Simulation summary

With PET-OMat-S (machine-learned potential), we obtain for Bi2O3 (Pn-3m) an atomic volume of 17.4 Å3/atom. Experimentally, Bi2O3 (Pn-3m) has a volume of 16.19 Å³/atom (diffraction). With PET-OMAD-S (machine-learned potential), we obtain for Hg6Se5Te (R3) an atomic volume of 29.7 Å3/atom. With r2SCAN meta-GGA, we obtain for HfTiMo2C4 (C2/m) (-2% uniaxial strain along [010]) an atomic volume of 10.7 Å3/atom. Calculations on Si7C3 (R3m) (-1.5% biaxial strain in the (0001) plane) with GFN1-xTB (tight binding) yield an atomic volume of 14.8 Å3/atom. Calculations on R8 silicon (R-3) with r2SCAN+rVV10 yield an atomic volume of 18.1 Å3/atom. In the lab, Si (Fd-3m) shows a volume of 20.02 Å³/atom (298 K, diffraction). Calculations on RuPtPdNi (Pmmm) with vdW-DF-cx yield an atomic volume of 13.5 Å3/atom. Calculations on NaAgTe (Pnma) (at 8 GPa) with r2SCAN meta-GGA yield an atomic volume of 21.6 Å3/atom. Calculations on GeSe2O6 (P21/c) with r2SCAN meta-GGA yield an atomic volume of 14.2 Å3/atom. With DFT (PBEsol), we obtain for Ag3SnP7 (P2_1/m) (+2% biaxial strain in the (001) plane) an atomic volume of 20.0 Å3/atom. When unstrained Ag3SnP7 (P21/m) is measured, the volume is 19.82 Å³/atom (diffraction). Calculations on WRu11 (R32) with GFN1-xTB (tight binding) yield an atomic volume of 14.3 Å3/atom. Calculations on WMo3 (P2/m) (+3% biaxial strain in the (001) plane) with DFT (PBEsol) yield an atomic volume of 16.0 Å3/atom. With DFT (PBE), we obtain for Rb7CrAs4 (Pmn2_1) an atomic volume of 37.5 Å3/atom. Calculations on delafossite copper indium oxide (R-3m) with MACE-MPA-0+D3(BJ) (machine-learned potential) yield an atomic volume of 14.0 Å3/atom. Measurements on it find a volume of 13.60 Å³/atom (diffraction). With revTPSS, we obtain for gallium antimonide an atomic volume of 28.7 Å3/atom. With PBEsol+D3, we obtain for LaTeCl (P4/nmm) (-3.6% uniaxial strain along [110]) an atomic volume of 26.8 Å3/atom. With DFT (PBE), we obtain for MgZn2O3 (Cm) (+1% biaxial strain in the (010) plane) an atomic volume of 12.4 Å3/atom. With WC, we obtain for hexagonal cadmium selenide an atomic volume of 28.1 Å3/atom. Experimentally, it has a volume of 28.05 Å³/atom (diffraction). Calculations on CsLaSn2O6 (I-42m) with DFT (PBEsol) yield an atomic volume of 13.9 Å3/atom. With PET-OMat-S (machine-learned potential), we obtain for ScNbO4 (P21/c) an atomic volume of 11.3 Å3/atom. With Buckingham (force field), we obtain for TiO2 (P3221) (+1.6% biaxial strain in the (0001) plane) an atomic volume of 21.5 Å3/atom. Measurements on unstrained TiO2 (P42/mnm) find a volume of 10.39 Å³/atom (diffraction). With DFT (PBEsol), we obtain for Li2NbBiO6 (R3) (+3% biaxial strain in the (0001) plane) an atomic volume of 12.4 Å3/atom. Calculations on Ga4TeSe2S (P3m1) with PBE+D3(BJ) yield an atomic volume of 25.1 Å3/atom. Calculations on MoPt2-type VNi2 (+1% uniaxial strain along [100]) with MEAM (force field) (remark: doubtful: it relaxed to a cell whose proportions differ from the given one's by over 8%) yield an atomic volume of 12.2 Å3/atom. In the lab, unstrained VNi2 (Immm) shows a volume of 11.57 Å³/atom (diffraction). Calculations on WRu3 (Pmmm) with DFT-LDA yield an atomic volume of 13.8 Å3/atom. With DFT-LDA, we obtain for B2 HfCo (Pm-3m) (remark: doubtful) an atomic volume of 14.5 Å3/atom. Experiment gives it a volume of 15.84 Å³/atom (diffraction). Calculations on K3W4O12 (Im-3m) (at 4 GPa) with DFT (PBEsol) yield an atomic volume of 12.1 Å3/atom. With AM05, we obtain for CoNi5O6 (P-3m1) (+1.2% biaxial strain in the (0001) plane) an atomic volume of 8.8 Å3/atom. With r2SCAN+rVV10, we obtain for β-silicon nitride an atomic volume of 10.4 Å3/atom. Experiment gives it a volume of 10.42 Å³/atom (diffraction). Calculations on CsScBr3 (P6_3/mmc) with SevenNet-l3i5 (machine-learned potential) yield an atomic volume of 34.7 Å3/atom. Calculations on ScB3N4 (P-6m2) with rev-vdW-DF2 yield an atomic volume of 10.8 Å3/atom. Calculations on CuNi3Sn2Bi (Cm) (-2% uniaxial strain along [001]) with DFT (PBE) yield an atomic volume of 17.7 Å3/atom. Calculations on Mg5In (P-62m) (+1.5% uniaxial strain along [0001]) with DFT (PBE) yield an atomic volume of 23.1 Å3/atom.